First-principles data

Task: estimate the GGA-PBE result for Sb in #141.
Answer: lowest optical phonon at the zone centre (negative if imaginary) 59.95 cm⁻¹

Q: What does rVV10 give for AlBNAs in P-6m2 (remark: doubtful: it relaxed to a cell whose proportions differ from the given one's by over 8%)?
A: The mean electron mass is 0.11 m_e.

Q: What does SevenNet-0 (machine-learned potential) give for In3GaN4 in P3m1?
A: The energy of formation is -0.04 eV/atom.

Task: estimate the DFT-LDA result for cubic LaAlO3 (-4.5% uniaxial strain along [111]).
Answer: lowest optical phonon at the zone centre (negative if imaginary) 157.8 cm⁻¹

Task: estimate the GGA-PBEsol result for MoIn4 in #71.
Answer: net moment 0.23 μB/atom

Q: What does vdW-DF-cx give for CuAlAsCl in R3m (+2.4% biaxial strain in the (0001) plane, other dimensions held)?
A: The mean electron mass is 0.18 m_e.

Task: estimate the GGA-PBE result for WPO5 in #62 (-0.5% biaxial strain in the (001) plane) (remark: doubtful).
Answer: density of states within about 0.4 eV of the Fermi level 0.361 states/eV per atom

Q: What does DFT-LDA give for Ca2TaSnO6 in #123 (at 5 GPa)?
A: The volume is 12.3 Å³/atom.

Experiment gives SrCoO2.5 (Ima2) an ordered moment of 3.12 μB (for Co, give or take 0.13, the larger of two, on the octahedral site, at 10 K, by neutron diffraction, on a powder).
Q: What does GGA-PBE give for Sr2Co2O5 in P4/mmm (spins ferromagnetic)?
A: The density of states within about 0.2 eV of the Fermi level is 0.652 states/eV per atom, the spin polarisation near the Fermi level is -87.46 % and the largest spin moment on one atom is 2.238 μB.

Q: What does PET-MAD-S 1.6 (machine-learned potential) give for MgZn3O4 in P3m1 (-0.5% biaxial strain in the (0001) plane)?
A: The energy relative to the unstrained cell is 0.407 meV/atom and the mean in-plane stress, positive in tension is -1.111 GPa.

Q: What does HSE give for ZnPbSTe in R3m?
A: The calculated band gap is 0.35 eV.

Task: estimate the GGA-PBEsol result for ordered Ba0.5Ca0.5WO4 in #82 (-1% biaxial strain in the (001) plane).
Answer: strain normal to the (001) plane 1.023 %